formula & space group & case & method & remark & result & expt. \\
\hline
BaGa4Se7 & Pc & - & r²SCAN & - & lattice parameter a 7.696 angstrom; b-axis lattice constant 6.585 angstrom; cell length c 14.86 angstrom & a = 7.625, b = 6.511, c = 14.702 Å (X-ray diffraction, on the paper's own axes) \\
tetragonal Ti₂HfCN₂ & No. 139 & point defect B_C, 1 in 5 & r²SCAN & - & energy of substitution 1.3 eV & - \\
BC₈ & - & two-dimensional structure, middle pair & HSE06 & doubtful: the moment doesn't fit the electron count, so bands are partly filled on this k-mesh & calculated ε(lowest unoccupied) − ε(highest occupied) 0.000 eV; total spin magnetic moment of the cell 1 Bohr magnetons; highest spin magnetic moment among all atomic sites 0.084 Bohr magnetons & - \\
trigonal Mg₃ZnCd₂S₃Se₃ & No. 157 & - & PBEsol & - & density 3.961 g cm⁻³; mean nearest-neighbor separation 2.443 angstrom; lattice parameter a 7.125 angstrom; cell length c 6.638 angstrom; avg. distance from Zn to its 4 NNs 2.400 angstrom; avg. distance from Cd to its 4 NNs 2.589 angstrom & - \\
(112̄0) rhombohedral Al₄C₂Si surface & No. 166 & 5.3 Å film & vdW-DF-cx & - & calculated band gap 0.0 eV & - \\
LiBiHf2O6 & R3 & - & LDA & - & volume 12 A^3/atom & - \\
orthorhombic HfTaNbTiO₈ & No. 35 & - & optB88-vdW+U & - & volume 12 A^3/atom & - \\
(110) tetragonal Fe-Co-Pd compound Fe₂CoPd surface & No. 123 & 3.8 Å film & PBEsol & - & E_surf 2.3 J/m^2 & - \\
(010) orthorhombic iron tetraboride surface & - & 7.9 Å film & PBEsol & - & E_surf 3.9 J/m^2 & - \\
hexagonal MoPH & No. 187 & - & CHGNet 0.3.0 (machine-learned potential) & - & volume 11 A^3/atom & - \\
hexagonal boron nitride & No. 187 & two-dimensional structure, 3 layers & HSE03 & - & ionisation energy 6.4 eV & - \\
tetragonal ScAlN₂ (scandium aluminum nitride) & No. 123 & (110) surface, 6.5 Å film & HSEsol & - & ionisation energy 4.4 eV & - \\
Sn2PbSi5 & Cm & - & PBE & - & N(E) within ~0.4 eV of EF 0.113 states/eV per atom & - \\
rhombohedral BiInAsSb & No. 160 & - & LDA & - & N(E) within ~0.2 eV of EF 0.576 states/eV per atom & - \\
tetragonal InAlN₂ (indium aluminum nitride) & No. 122 & (110) surface, 8.3 Å film & PBE0@PBE & - & conduction band minimum below the vacuum level 3.8 eV & - \\
monoclinic MgZn₃O₄ (magnesium zinc oxide) & No. 8 & (010) surface, 4.9 Å film & PBEsol & - & E_surf 1.2 J/m^2 & - \\
L10 CoPt & P4/mmm & (110) surface, 11.3 Å film & PBEsol & - & mean nearest-neighbor separation 2.561 angstrom; slab thickness between the outermost nuclei 9.366 angstrom; shortest interatomic distance 2.527 angstrom & - \\
trigonal SnSi₂Ge₃ & No. 156 & neutral point defect Ge_Sn, 24-atom cell, from the pure elements & optB88-vdW & doubtful: it includes the strain energy of another functional's geometry & energy of formation -0.5 eV & - \\
gray arsenic & No. 166 & two-dimensional structure, 3 layers & LDA & - & cleaving energy 0.7 J/m^2 & - \\
monoclinic BaSrPt₂Sb₆ (barium strontium platinum antimonide) & No. 5 & neutral point defect Va_Sb (site 2 of 3), 30-atom cell, from the pure elements & PBEsol & doubtful: it includes the strain energy of another functional's geometry & energy of formation 0.9 eV & - \\
wurtzite gallium arsenide & No. 186 & point defect Sc_Ga, 1 in 24 & PBEsol & - & lattice parameter a 4.003 angstrom; cell length c 6.590 angstrom; average distance from the impurity site to the 4 nearest atoms 2.583 angstrom; relative variation of the volume per atom 1.073 % & - \\
(112̄0) rhombohedral silver bismuth sulfide surface & No. 166 & 4.1 Å film & PBEsol & - & E_surf 0.2 J/m^2 & - \\
triclinic InGa₇As₈ (indium gallium arsenide) & No. 1 & point defect C_As (site 5 of 8), 1 in 16 & PBEsol & - & lattice parameter a 3.934 angstrom; b-axis lattice constant 7.704 angstrom; cell length c 12.42 angstrom; average distance from the impurity site to the 4 nearest atoms 2.067 angstrom; relative variation of the volume per atom -3.877 % & - \\
3C-SiC & F-43m & (110) surface, 7.7 Å film, hydrogen-capped & revPBE & - & ionisation energy 5.1 eV & - \\
(010) orthorhombic Al₃P₂As surface & No. 44 & 17.8 Å film & WC & - & conduction band minimum below the vacuum level 4.5 eV & - \\
Y3Al2InN6 & P31m & O substituting for N (next to 1 In and 3 Y), 8.33% O & PBEsol & - & lattice parameter a 6.203 angstrom; cell length c 5.330 angstrom; average distance from the impurity site to the 4 nearest atoms 2.194 angstrom; relative variation of the volume per atom 0.097 % & - \\
WMoS4 & Pmma & sheet, 2 layers & PBE+D3(BJ) & - & conduction band minimum below the vacuum level 4.1 eV & - \\
(112̄0) WC-type niobium nitride surface & - & 5.9 Å film & PBE & - & work function φ 4.0 eV & NbN (phase not stated): work function = 3.92 eV \\
trigonal KTlTiF₆ (potassium thallium titanium fluoride) & No. 156 & - & PBE & - & calculated band gap 3.7 eV & - \\
trigonal GaAl₂P₃ (gallium aluminum phosphide) & No. 156 & (112̄0) surface, 9.7 Å film & PBEsol & - & mean nearest-neighbor separation 2.340 angstrom; slab thickness between the outermost nuclei 8.111 angstrom; shortest interatomic distance 2.313 angstrom & - \\
monoclinic Sn₂SSe₃ & No. 6 & two-dimensional structure, 1 layer & HSE06 & doubtful & ionisation energy 6.7 eV & - \\
Cu2GaBSe4 & I-4 & (100) surface, 13.3 Å film & LDA & - & conduction band minimum below the vacuum level 5.2 eV & - \\